Computed values

* Sc3AlN4 [Pmmm], +1.5% biaxial strain in the (100) plane: GW (G₀W₀@PBEsol) calculated energy band gap 1.27 eV
* Ge2SeTe, 2D slab: LDA (VWN) calculated energy band gap 0.65 eV
* vacancy-ordered double perovskite Cs2TeCl6, P = 3 GPa: GW (G₀W₀@PBE) calculated energy band gap 3.63 eV [experiment: Cs2TeCl6 (Fm-3m) at ambient pressure: optical gap = 3.15 eV (powder, 300 K, UV-vis absorption)]
* alpha-SnSe [No. 62], under uniaxial strain of +1.5% in the [100] direction, other dimensions fixed: DFT-HSE06 (remark: doubtful: the k-points may have missed a band edge, or a crossing of bands) calculated energy band gap 0.97 eV [experiment: unstrained SnSe (orthorhombic, Pnma): band gap = 0.9 eV]
* orthorhombic Sn4SSe2Te [No. 25]: HSEsol (remark: doubtful: the step to a band edge, which was taken from another method's bands, may not hold here) calculated energy band gap 0.00 eV
* NaCl-type KI, P = 4.5 GPa: HSE06@PBE calculated energy band gap 5.41 eV [experiment: KI (rocksalt, Fm-3m) at ambient pressure: band gap = 6.0 eV]
* zinc-blende AlP: PW91 calculated energy band gap 1.64 eV [experiment: band gap = 2.45 eV (300 K, indirect absorption edge)]
* Ti2CN [R-3m], on the lattice of Hf2CN: DFT-PBEsol calculated energy band gap 0.00 eV
* Sn2GeTe3 [P-3m1]: rSCAN calculated energy band gap 0.26 eV
* TaGe [P63/mmc]: DFT-r2SCAN calculated energy band gap 0.00 eV
* CuRh2Se4 [Fd-3m], at 20 GPa: DFT-PBEsol calculated energy band gap 0.00 eV [experiment: CuRh2Se4 (spinel, Fd-3m) at ambient pressure: band gap = 0 eV (a metal, no gap)]
* trigonal Mo2S3Se [No. 164], (0001)-plane biaxial strain: +1%: PBE+D3(BJ) calculated energy band gap 0.54 eV [experiment: Mo2S3Se (alloy, P63/mmc): optical gap = 1.79 eV (1 layer, photoluminescence)]